Calculated properties

[HSE06] ZrAuCuSn (space group F-43m) (remark: doubtful): ⟨v_F⟩ = 5.117 10⁵ m/s
[HSE06] Ca2AgIn (space group P4/mmm) (remark: doubtful): ⟨v_F⟩ = 6.194 10⁵ m/s
[PBEsol] Hf3Co (space group P4/mmm): ⟨v_F⟩ = 3.102 10⁵ m/s
[PBEsol] tetragonal VPd (space group P4/nmm) (remark: doubtful): ⟨v_F⟩ = 2.354 10⁵ m/s, ħω_p,c = 3.342 eV
[rev-vdW-DF2] orthorhombic AgCuIn₂ (space group Amm2) (remark: doubtful): ⟨v_F⟩ = 11.40 10⁵ m/s
[revTPSS] TiMg (space group P4/nmm) (remark: doubtful): ⟨v_F⟩ = 3.045 10⁵ m/s
[r2SCAN] VAu (space group P4/nmm), on the lattice of TiAu (remark: doubtful): ⟨v_F⟩ = 3.420 10⁵ m/s
[HSE12] tetragonal YZr₂Al (space group P4/mmm) (remark: doubtful): ⟨v_F⟩ = 3.072 10⁵ m/s
[r2SCAN] rhombohedral Ba₂CoGa (space group R3m), +1% uniaxial strain along [11-20] (remark: doubtful): ⟨v_F⟩ = 1.937 10⁵ m/s
[LDA] Ag3Cu (space group P4/mmm) (remark: doubtful): ⟨v_F⟩ = 9.975 10⁵ m/s
[AM05] tetragonal ZrRuZn₂ (space group P4/mmm), on the lattice of ZrRuAu2 (remark: doubtful): ⟨v_F⟩ = 4.291 10⁵ m/s
[HSE06] rhombohedral RuCuAl₂ (space group R3m) (remark: doubtful): ⟨v_F⟩ = 6.697 10⁵ m/s
[r²SCAN+SOC] anti-CdI2-type Ta₂C (remark: doubtful): ⟨v_F⟩ = 3.766 10⁵ m/s
[AM05] orthorhombic W₂RuNi (space group Pmm2), +2% uniaxial strain along [001]: ⟨v_F⟩ = 3.446 10⁵ m/s, energy difference ΔE with respect to the unstrained lattice = 5.602 meV atom⁻¹, uniaxial stress (+ tensile, − compressive) = 6.672 GPa
[HSE06] tetragonal BaTeSe₂ (space group P4mm), +2% biaxial strain in the (001) plane: ⟨v_F⟩ = 4.345 10⁵ m/s
[WC] cubic PtAg₃ (space group Pm3̄m): ⟨v_F⟩ = 8.277 10⁵ m/s
[MS2] MgPt2Ga (space group P4/mmm) (remark: doubtful): ⟨v_F⟩ = 10.37 10⁵ m/s
[r²SCAN+SOC] hexagonal PtZnAg₂ (space group P6̄m2), on the lattice of PtAuAg2 (remark: doubtful): ⟨v_F⟩ = 8.270 10⁵ m/s
[PBEsol] cubic FeSi (space group Pm3̄m): ⟨v_F⟩ = 1.595 10⁵ m/s, polycrystalline shear modulus in the Voigt-Reuss-Hill approximation = 124.0 GPa, Hill-averaged Young's modulus = 321.1 GPa, elastic stiffness c11 = 464.9 GPa, elastic stiffness c12 = 157.8 GPa, elastic stiffness c44 = 107.5 GPa [measured: FeSi (P213): shear modulus 116.5 GPa (ultrasonic interferometry with synchrotron X-rays), Young's modulus 310 GPa]
[r²SCAN+rVV10] orthorhombic CuTe: ⟨v_F⟩ = 7.664 10⁵ m/s
[PBEsol] Mg2CuSn (space group P4/mmm), on the lattice of Mg2AuSn (remark: doubtful): ⟨v_F⟩ = 9.774 10⁵ m/s
[LAK] SrPb2Bi (space group P4/mmm) (remark: doubtful): ⟨v_F⟩ = 6.163 10⁵ m/s
[vdW-DF-cx] tetragonal CaZrCo₂ (space group P4/mmm), on the lattice of CaZrIr2 (remark: doubtful): ⟨v_F⟩ = 2.834 10⁵ m/s
[r2SCAN] LaInZnSn (space group Pmmm) (remark: doubtful): ⟨v_F⟩ = 6.486 10⁵ m/s